Simulation summary

Ti3NbAl2C2 (P3m1)
functional: DFT-LDA
V/N: 13.4 Å³ per atom

SnSiO4 (F222, No. 22)
functional: GGA-PBEsol
V/N: 17.4 Å³ per atom

GeSi5N8 (Pm, No. 6), +0.5% isotropic strain within the (010) plane
functional: GFN1-xTB (tight binding)
V/N: 11.6 Å³ per atom

L12 Ni3Ge (Pm-3m, No. 221), at a pressure of 4 GPa
functional: PET-OMAD-S (machine-learned potential)
V/N: 10.7 Å³ per atom

Na2LiSb3S6 (P2/m)
functional: GGA-PBE
V/N: 21.2 Å³ per atom

In2PAs (P3m1, No. 156), ε_[0001] = -1.5%, uniaxial
functional: GGA-PBEsol
V/N: 26.5 Å³ per atom

Li2ClBr (Amm2, No. 38)
functional: GGA-PBEsol
V/N: 19.5 Å³ per atom

MgCdSe2 (P3m1, No. 156), +1.5% isotropic strain within the (11-20) plane
functional: PET-OMat-S (machine-learned potential)
V/N: 28.8 Å³ per atom

TiSi2O6 (C222, No. 21), at a pressure of 12 GPa
functional: SevenNet-0 (machine-learned potential)
V/N: 14.4 Å³ per atom

BiInSb2Te6 (Cm, No. 8), ε_[010] = -1%, uniaxial
functional: PBE+D3(BJ)
V/N: 31.6 Å³ per atom

Co4SiP8 (I41/a, No. 88)
functional: GGA-PBE
V/N: 14.2 Å³ per atom

hexagonal Ge2Bi2Te5 (P-3m1, No. 164)
functional: r2SCAN+rVV10
V/N: 31.2 Å³ per atom

LaAgOSe (I41md, No. 109), at a pressure of 2 GPa
functional: PET-MAD-S 1.6+D3(BJ) (machine-learned potential)
V/N: 19.4 Å³ per atom

ZnCdIn4Se8 (C2)
functional: PET-MAD-S 1.6 (machine-learned potential)
V/N: 28.3 Å³ per atom

Ti2ZrC3 (I4/mmm)
functional: GGA-PBEsol
V/N: 11.0 Å³ per atom

Fe5Ni (C2/m, No. 12), ε_[010] = +1.2%, uniaxial
functional: MEAM (force field)
V/N: 11.7 Å³ per atom

Sr2SnTiO6 (Fm-3m), at 15 GPa
functional: GGA-PBE
V/N: 12.0 Å³ per atom

CdZn3S2Te2 (Cmm2), +2% biaxial strain in the (010) plane
functional: r²SCAN
V/N: 25.9 Å³ per atom

K2TaBiO6 (P4/mmm)
functional: GGA-PBE
V/N: 14.2 Å³ per atom

kesterite Cu2ZnSnSe4 (I-4), -1.2% biaxial strain in the (001) plane
functional: GGA-PBEsol
V/N: 22.5 Å³ per atom
expt.: unstrained Cu2ZnSnSe4 (I-42m): volume 22.93 Å³/atom (diffraction)

V2Se8I (I422, No. 97), ε_[110] = -1.5%, uniaxial
functional: GGA-PBE
V/N: 27.0 Å³ per atom

TaNbP2 (C2, No. 5), -0.5% isotropic strain within the (010) plane
functional: PET-OMat-S (machine-learned potential)
V/N: 15.9 Å³ per atom

SnGe2WO8 (Cmm2, No. 35)
functional: GGA-PBEsol
V/N: 10.8 Å³ per atom

γ-molybdenum monocarbide
functional: RPBE
V/N: 10.5 Å³ per atom

Be3HgS2Te2 (R3m, No. 160)
functional: vdW-DF-cx
V/N: 21.2 Å³ per atom

corundum-type indium(III) oxide (R-3c, No. 167)
functional: GGA-PBEsol
V/N: 12.8 Å³ per atom
expt.: volume 12.61 Å³/atom (diffraction)

PbNbO3 (Pm-3m, No. 221)
functional: MACE-MPA-0 (machine-learned potential)
V/N: 14.0 Å³ per atom

LuFe2Pb2 (I4/mmm, No. 139)
functional: GGA-PBEsol
V/N: 20.4 Å³ per atom

Rb3NbO8 (I-42m), -0.5% biaxial strain in the (100) plane
functional: GGA-PBE
V/N: 17.6 Å³ per atom

TiCoAl (P3m1, No. 156)
functional: GGA-PBEsol
V/N: 13.9 Å³ per atom

NbWO4 (Cmmm, No. 65), at a pressure of 2 GPa
functional: GGA-PBEsol
V/N: 11.2 Å³ per atom

TlGaZr2O6 (Amm2, No. 38)
functional: SevenNet-0 (machine-learned potential)
V/N: 15.0 Å³ per atom